Q: What does DFT (PBE) give for Li2BiNbSe6 in P4/m (at 1 GPa)?
A: The D(E) averaged from about 0.2 eV below to about 0.2 eV above EF is 0.343 states/eV per atom.

Task: estimate the DFT (PBEsol) result for rhombohedral C5 Nb1 Ta2 Ti2 in R3m (-3% uniaxial strain along [0001]).
Answer: D(E) averaged from about 0.2 eV below to about 0.2 eV above EF 0.320 states/eV per atom, energy relative to the unstrained structure 14.30 meV atom⁻¹ and σ (uniaxial, tension positive) -14.20 GPa

Task: estimate the r2SCAN meta-GGA result for trigonal C1 Cr1 Ta1 W1 in P-3m1 (-1.2% uniaxial strain along [0001]).
Answer: D(E) averaged from about 0.2 eV below to about 0.2 eV above EF 0.710 states/eV per atom

Q: What does DFT (PBE) give for trigonal Co3 Ni2 Pd1 in P3m1?
A: The D(E) averaged from about 0.2 eV below to about 0.2 eV above EF is 1.127 states/eV per atom, the spin polarisation near the Fermi level is -70.69 % and the maximum site-projected spin moment is 1.817 μB.

Q: What does DFT (PBE) give for Co2PGe in P-6m2?
A: The D(E) averaged from about 0.2 eV below to about 0.2 eV above EF is 0.571 states/eV per atom and the average vF is 5.186 10⁵ m/s.

Q: What does DFT (PBE) give for orthorhombic Al4 Cu1 Ir2 Ni1 in Cmmm (+2.4% uniaxial strain along [010])?
A: The D(E) averaged from about 0.2 eV below to about 0.2 eV above EF is 0.337 states/eV per atom, the energy relative to the unstrained structure is 2.457 meV atom⁻¹ and the σ (uniaxial, tension positive) is 2.200 GPa.

Q: What does DFT (PBE) give for AlB2-type titanium diboride in P6/mmm?
A: The D(E) averaged from about 0.2 eV below to about 0.2 eV above EF is 0.130 states/eV per atom, the Hill shear modulus is 258.0 GPa, the Young's modulus E in the Hill approximation is 577.7 GPa, the C11 is 652.0 GPa, the C12 is 68.43 GPa and the C13 is 101.4 GPa.
Experiment gives TiB2 (P6/mmm) a shear modulus of 259 GPa (hexagonal, average shear modulus), a Young's modulus of 510 GPa (fibre), a C11 of 690 GPa (single crystal), a C12 of 48 GPa (single crystal, dynamic resonance) and a C13 of 98.4 GPa (single crystal, 300 K, rectangular parallelepiped resonance).

Task: estimate the DFT (PBEsol) result for hexagonal ordered PdPtGe0.5Si0.5 in P-6m2.
Answer: D(E) averaged from about 0.2 eV below to about 0.2 eV above EF 0.573 states/eV per atom

Task: estimate the DFT (PBEsol) result for hexagonal Hf1 N2 W1 in P-6m2 (at 7.5 GPa).
Answer: D(E) averaged from about 0.2 eV below to about 0.2 eV above EF 0.345 states/eV per atom

Q: What does DFT (PBE) give for orthorhombic Ti1 W4 in Fmmm?
A: The D(E) averaged from about 0.2 eV below to about 0.2 eV above EF is 0.679 states/eV per atom.

Q: What does GFN1-xTB (tight binding) give for monoclinic Nb1 S4 W1 in Cm?
A: The D(E) averaged from about 0.2 eV below to about 0.2 eV above EF is 0.710 states/eV per atom.

Task: estimate the DFT-LDA result for hexagonal Pd9 Re1 in P-6m2 (on the lattice of ReRu9).
Answer: D(E) averaged from about 0.2 eV below to about 0.2 eV above EF 1.675 states/eV per atom